Computed values

| compound | symmetry | system | theory | remark | result | lab value |
|---|---|---|---|---|---|---|
| BaCO3 | #160 | uniaxial [0001] strain of +3% | r²SCAN | - | hole eff. mass (directional harmonic avg.) 2.556 m_e | - |
| Hf2Pd | #139 | lattice parameters set to Hf2Cu values | r²SCAN | - | mean density of states in a window of roughly ±0.2 eV centred on EF 0.656 states/eV per atom; mean magnitude of the group velocity on the Fermi surface 4.460 10⁵ m/s; orientationally averaged unscreened plasma frequency 4.827 eV; ħω_p,ab 4.727 eV; ħω_p,c 5.020 eV; orientation-averaged ρλ product 11.64 10⁻¹⁶ Ω m² | - |
| hcp La | #194 | - | GGA-PBEsol | doubtful | average linear CTE at 300 K -7.363 ppm/K; mode-averaged Grüneisen parameter at T = 300 K -0.471 | La (α, P63/mmc): linear thermal expansion coefficient = 4.9 10⁻⁶/K (298 K) |
| Al3InSb4 | #215 | - | GGA-PBEsol | - | volume per atom 30.5 Å³/atom | - |
| zinc blende AsB | - | uniaxial [111] strain of +3.6% | PET-MAD-S 1.6 (machine-learned potential) | - | volume per atom 14.1 Å³/atom | unstrained AsB (F-43m): volume = 13.63 Å³/atom (diffraction) |
| Mo3N4Ta | #187 | - | r²SCAN | - | B0 364 GPa | - |
| C2HfNTi2 | #107 | lattice parameters set to Ti2VC2N values | r²SCAN | - | ρλ product along [001] 11.12 10⁻¹⁶ Ω m² | - |
| rock-salt CaS | Fm-3m | at 1 GPa | GW (G₀W₀@LDA) | - | theoretical minimum direct band gap 4.971 eV | CaS (Fm-3m) at ambient pressure: smallest direct gap = 5.3 eV |